Computed values

| Formula | Symmetry | Case | observed | Functional | Result |
|---|---|---|---|---|---|
| Ru11Pt | Pmm2 | - | - | PBE | near-Fermi-level density of states (DOS, window half-width ≈ 0.4 eV) 0.908 states/eV per atom; G_VRH 177.7 GPa; polycrystalline Young's modulus (Hill) 447.0 GPa; VRH Poisson's ratio 0.258 |
| zinc-blende ZnS(110) | F-43m | 9.5 Å thick | ionisation energy 7.5 eV ((110) face, photoemission) | PBEsol+U | ionization energy 6.32 eV |
| GeSiC2 | R3m | - | - | PET-OMat-S (machine-learned potential) | atomic volume 11.3 A^3/atom |
| HfZrO4 | I4_1/a | - | - | HSE06@PBE | computed energy gap 6.26 eV |